Simulation summary

At the r2SCAN level, a (110)-oriented surface of BaMg5Al2 (Immm, No. 71) shows a surface energy per unit area of 0.78 J/m2.
According to r2SCAN, Tb2Cr2C3 (C2/m, No. 12) has an intermediate-to-maximum principal plasma frequency ratio of 0.58, a solar absorptance of a flat surface of 53 %, a luminous transmittance in daylight (10 nm film) of 34 %, a plasmonic figure of merit −ε′/ε″ at 633 nm of 0.00, a spectral reflectance at 633 nm of 42 % and a difference in reflectivity between polarization directions at a wavelength of 633 nm of 9 points.
Experiment gives Bi4Ge3O12 (I-43d) a volume of 15.22 Å³/atom (diffraction). According to HSE06, Bi4Ge3O12 (I-43d) has a volume of 15.7 A^3/atom.
According to strained cells' stresses (r2SCAN+rVV10), AgGaSeS (Cc, No. 9) has a longitudinal modulus CL as entered in AMSET of 83 GPa.
At the r2SCAN level, ZnBe3Se4 (I-42m, No. 121) shows a volume of 18.5 A^3/atom.
At the r2SCAN level, Ti3ZnO (P4/mbm, No. 127) shows a crystal density of 5.51 g/cc, an energy above the lowest-energy combination of other phases of 42 meV per atom, an atomisation energy per atom of 4.93 eV atom⁻¹ and a N(EF) of 0.45 per eV per atom.
At the r2SCAN+rVV10 level, Zr3O3N2 (Cmcm, No. 63) shows a calculated VBM–CBM gap of 3.61 eV.
At the derived from Berry phases for the Born charges (r2SCAN+U) level, Mg2VO3 (Immm, No. 71) shows a largest principal component of the Born dynamical charge on vanadium of 1.80 e.
At the r2SCAN+rVV10 level, the (010) surface of Ag2MgSiS4 (Pc) shows a surface energy per unit area of 0.48 J/m2.
According to r2SCAN, La8Co3 (R-3, No. 148) has a bulk elastic modulus of 26 GPa.
According to Boltzmann equation in r2SCAN, AgZn2InPo4 (I-42m, No. 121) has a r2SCAN BTE coherent share of κ_lat at room temperature of 2.96 % and a mean phonon Γ/ω at room temperature (r2SCAN BTE) of 2.26 %.
According to r2SCAN, MnCo3Ga2 (Cmmm, No. 65) has a calculated VBM–CBM gap of 0.00 eV.